First-principles data

* RhPt5 (space group Cmmm): PET-OMat-S (machine-learned potential) average volume per atom 15.4 A^3/atom
* ZrWS₂Se₂ (space group P3m1): GFN1-xTB (tight binding) (remark: doubtful: it relaxed to a cell whose proportions differ from the given one's by over 8%) average volume per atom 19.9 A^3/atom
* Cu3Au-type Cu₃Pt, under uniaxial strain of +1.5% in the [110] direction: DFT-HSE06 average volume per atom 12.9 A^3/atom
* W, under uniaxial strain of -1.5% in the [110] direction: MACE-MPA-0 (machine-learned potential) average volume per atom 15.9 A^3/atom [experimental value: unstrained W (Im-3m): volume 15.85 Å³/atom (298 K, diffraction)]
* tetragonal Cu₂BaS₂, under uniaxial strain of +1.5% in the [110] direction: DFT-r2SCAN average volume per atom 19.2 A^3/atom [experimental value: unstrained Cu2BaS2 (Pnma): volume 19.67 Å³/atom (diffraction)]
* ordered BaRu₂As₁.₅P₀.₅ (space group Amm2): SevenNet-l3i5 (machine-learned potential) average volume per atom 21.6 A^3/atom
* Au₃Co₃Fe (space group Cm), under uniaxial strain of -3% in the [100] direction: EAM (force field) average volume per atom 13.6 A^3/atom
* Rh₅Os₄ (space group I4/mmm): DFT-PBEsol average volume per atom 13.7 A^3/atom
* TiCoO₃ (space group R3̄): MACE-MPA-0 (machine-learned potential) (remark: not the ground state) average volume per atom 10.7 A^3/atom [experimental value: volume 10.31 Å³/atom (diffraction)]
* InGa2B2Bi5 (space group R3m): MACE-MPA-0 (machine-learned potential) average volume per atom 28.2 A^3/atom
* CdBe₄Te₅ (space group I4̄m2): DFT-PBEsol average volume per atom 24.3 A^3/atom
* ordered Ga₀.₅Al₀.₃₇₅In₀.₁₂₅As₀.₇₅Sb₀.₂₅ (space group Cm), under uniaxial strain of +1.2% in the [100] direction: DFT-HSE06 average volume per atom 25.2 A^3/atom
* Fe2Si8As3P5 (space group P1), P1 order with 42% unlike pairs: PET-OMat-S (machine-learned potential) average volume per atom 16.9 A^3/atom
* ordered Hf₀.₅Ti₀.₅VN (space group Pm): DFT-r2SCAN (remark: doubtful: the cell's symmetry or starting geometry may have kept it from a lower structure) average volume per atom 12.1 A^3/atom
* C₅H₈NO₃PS (space group P2₁/c), P = 1.5 GPa: MACE-MPA-0+D3(BJ) (machine-learned potential) (remark: doubtful: it relaxed to a cell whose proportions differ from the given one's by over 8%) average volume per atom 9.8 A^3/atom [experimental value: C5H8NO3PS (P21/c) at ambient pressure: volume 10.47 Å³/atom (180 K, diffraction)]
* Ga₄Pd₄La₃ (space group Immm): DFT-r2SCAN average volume per atom 21.6 A^3/atom
* NiV₄ (space group Fmmm): DFT-PBEsol average volume per atom 12.4 A^3/atom
* Al₈Ni₄PtCo (space group P2/m): DFT-PBEsol average volume per atom 13.3 A^3/atom
* PdCo₂CrN (space group P4/mmm): PET-OMat-S (machine-learned potential) average volume per atom 11.1 A^3/atom
* TaVSiC₃ (space group P3m1): mBEEF average volume per atom 11.9 A^3/atom
* C5H13Cl3N2Cd (space group P21): rVV10 average volume per atom 11.3 A^3/atom
* Cr4Fe2AlGa (space group Pmmn), -2% biaxial strain in the (010) plane: DFT-PBEsol average volume per atom 11.0 A^3/atom
* WNbTi₂C₃ (space group Cm): PET-OMat-S (machine-learned potential) average volume per atom 11.8 A^3/atom
* Ni₄Co (space group I4/m): DFT (LDA) average volume per atom 10.0 A^3/atom
* Ni2CuAl (space group P2/m): OFR2 average volume per atom 11.3 A^3/atom
* SiSb₄Te₇ (space group P3̄m1): r2SCAN+rVV10 average volume per atom 31.4 A^3/atom
* IrGe (space group P63mc): PET-OMAD-S (machine-learned potential) average volume per atom 20.4 A^3/atom [experimental value: IrGe (Pnma): volume 15.37 Å³/atom (diffraction)]
* Cr₂Sc₂CSi₂ (space group C2/m), P = 12 GPa: DFT-PBEsol average volume per atom 13.0 A^3/atom
* MnNi2Al4 (space group R-3m): DFT-PBEsol average volume per atom 13.2 A^3/atom
* ordered HfSe₀.₇₅S₀.₂₅ (space group C2): DFT-r2SCAN average volume per atom 18.8 A^3/atom
* orthorhombic CuSrO₂, under uniaxial strain of +1% in the [010] direction: r2SCAN+rVV10 average volume per atom 13.3 A^3/atom
* C10H7F2N3O (space group P-1), at 1 GPa: HSE06+D3 average volume per atom 9.5 A^3/atom [experimental value: C10H7F2N3O (P-1) at ambient pressure: volume 10.66 Å³/atom (294 K, diffraction)]